First-principles data

Pr2TiAlO6 (R-3), +1% uniaxial strain along [0001], other dimensions held by DFT (PBE) -> net magnetic moment 0.50 μB per atom
Ruddlesden–Popper Sr3Ti2O7 (I4/mmm) by DFT (PBEsol) -> volume 12.8 Å³ per atom [experiment: volume = 12.92 Å³/atom (diffraction)]
Si4Ge3C (P-43m), +3% biaxial strain in the (111) plane by LDA+SOC -> calculated band gap 0.00 eV
ordered Zr0.25Ti0.75Si (Pmm2) by DFT-LDA (remark: doubtful: it relaxed to a cell whose proportions differ from the given one's by over 8%) -> density of states within about 0.2 eV of the Fermi level 0.545 states/eV per atom
half-Heusler FeVSb by MACE-MPA-0 (machine-learned potential) (remark: without LO-TO splitting) -> highest zone-center phonon frequency 215 cm⁻¹
HfTiN2 (R3m) by DFT (PBE) -> density of states within about 0.2 eV of the Fermi level 0.377 states/eV per atom, mean Fermi velocity 4.807 10⁵ m/s
HgPbO3 (R32), -1% biaxial strain in the (0001) plane by DFT (PBE) -> calculated band gap 0.00 eV
rutile-type magnesium fluoride, -1.6% (001) biaxial strain by DFT (PBE) -> lattice constant a 4.609 Å, lattice constant c 3.116 Å, density 3.125 g/cm³, mean distance to the nearest neighbour 1.979 Å, shortest distance from Mg to its first shell of neighbours 1.979 Å, longest distance from Mg to its first shell of neighbours 2.017 Å [experiment: unstrained MgF2 (P42/mnm): density = 3.17 g/cm³ (ceramic, hot-pressed); unstrained MgF2 (rutile, P42/mnm): a = 4.64, c = 3.06 Å]